revPBE+D3 predicts that Al5P4Sb (I-4) has a lowest ω_opt(Γ) (< 0 if imaginary) of 119.5 cm^-1.

PET-OMAD-S (machine-learned potential) gives trigonal ordered Ga0.5Al0.5As (P3m1) a lowest ω_opt(Γ) (< 0 if imaginary) of 56.34 cm^-1.

PBEsol gives orthorhombic hafnium tin oxide HfSnO4 (Cmmm) ([010]–[001] shear strain: +4.5%) a lowest ω_opt(Γ) (< 0 if imaginary) of 118.4 cm^-1.

SevenNet-0 (machine-learned potential) predicts that tetragonal silver lithium oxide AgLiO (P4/mmm) has a lowest ω_opt(Γ) (< 0 if imaginary) of 141.4 cm^-1.

r2SCAN predicts that trigonal Al2NP (P3m1) (+2.4% equibiaxial strain in (0001)) has a lowest ω_opt(Γ) (< 0 if imaginary) of 157.5 cm^-1.

PET-OMAD-S (machine-learned potential) gives GeSi9 (R3m) a lowest ω_opt(Γ) (< 0 if imaginary) of 64.14 cm^-1.

PBE gives a sheet of AlN a lowest ω_opt(Γ) (< 0 if imaginary) of 412.6 cm^-1.

LDA gives orthorhombic B4P2AsSb (Pmm2) a lowest ω_opt(Γ) (< 0 if imaginary) of 140.9 cm^-1.

PBEsol gives cubic titanium oxide TiO2 (Fd-3m) (+1.2% equibiaxial strain in (001)) a lowest ω_opt(Γ) (< 0 if imaginary) of 43.13 cm^-1, an average electronic part of the relative permittivity of 3.233, a directionally averaged long-wavelength refractive index of 1.798 and a birefringence Δn (ne − no) of -0.031. In the lab, unstrained TiO2 (phase not stated) shows a refractive index of 2.7 and a size of the birefringence of 0.287 (single crystal). In the lab, unstrained TiO2 (rutile, P42/mnm) shows an electronic permittivity of 7.3 (square of refractive index).

PET-MAD-S 1.6 (machine-learned potential) gives trigonal Hg6S5Se (P3m1) a lowest ω_opt(Γ) (< 0 if imaginary) of 14.89 cm^-1.

PBE gives NaCuSnN2 (P-4m2) (remark: doubtful) a lowest ω_opt(Γ) (< 0 if imaginary) of -129.1 cm^-1.

PBE predicts that trigonal ordered Cd0.5Hg0.5Se (P3m1) ([1-100] axis strained uniaxially by -1.2%) has a lowest ω_opt(Γ) (< 0 if imaginary) of 26.87 cm^-1.

PET-OMAD-S (machine-learned potential) predicts that InGaP2 (P-4m2) (on the lattice of InGaAs2) has a lowest ω_opt(Γ) (< 0 if imaginary) of 81.31 cm^-1.

LDA predicts that tetragonal ordered AlP0.6As0.4 (I-4m2) has a lowest ω_opt(Γ) (< 0 if imaginary) of 79.04 cm^-1.

PBEsol predicts that trigonal magnesium cadmium zinc sulfide MgCdZn2S4 (P3m1) ((0001) biaxial strain, ε∥ = +2%, ε⊥ = 0) has a lowest ω_opt(Γ) (< 0 if imaginary) of 43.81 cm^-1.

MACE-MPA-0+D3(BJ) (machine-learned potential) predicts that trigonal scandium indium gallium oxide Sc2InGaO6 (P-3m1) has a lowest ω_opt(Γ) (< 0 if imaginary) of 46.34 cm^-1.

MACE-MPA-0+D3(BJ) (machine-learned potential) predicts that hexagonal scandium lutetium aluminum oxide ScLu2AlO6 (P-6m2) has a lowest ω_opt(Γ) (< 0 if imaginary) of 73.63 cm^-1.

r2SCAN gives SnO2 (P6222) a lowest ω_opt(Γ) (< 0 if imaginary) of -90.43 cm^-1, an average electronic part of the relative permittivity of 2.767, a directionally averaged long-wavelength refractive index of 1.663 and a birefringence Δn (ne − no) of 0.017. As measured, SnO2 (P42/mnm) has an electronic permittivity of 4.05 (average over crystal directions). As measured, SnO2 (cassiterite, P42/mnm) has a refractive index of 2.03 (at 589 nm, mean index, natural mineral) and a size of the birefringence of 0.1 (single crystal, at 589 nm, natural mineral).

SevenNet-l3i5 (machine-learned potential) predicts that trigonal MgHg2S2Se (P3m1) has a lowest ω_opt(Γ) (< 0 if imaginary) of 25.64 cm^-1.

PET-OMat-S (machine-learned potential) predicts that rhombohedral ordered Hf1.5Ti1.5N2 (R32) has a lowest ω_opt(Γ) (< 0 if imaginary) of 116.4 cm^-1.

PBEsol predicts that tetragonal ordered AlP0.5As0.5 (P-4m2) (at the lattice parameters of Ga2PAs) has a lowest ω_opt(Γ) (< 0 if imaginary) of 82.11 cm^-1.

r2SCAN predicts that monoclinic ordered Ge0.25Si0.75 (C2/m) (at 3 GPa) has a lowest ω_opt(Γ) (< 0 if imaginary) of 96.55 cm^-1.

TPSS gives trigonal Se a lowest ω_opt(Γ) (< 0 if imaginary) of 100.2 cm^-1.

MACE-MPA-0 (machine-learned potential) gives tetragonal Ti-Nb-Ru compound TiNbRu2 (P4/mmm) a lowest ω_opt(Γ) (< 0 if imaginary) of 108.0 cm^-1.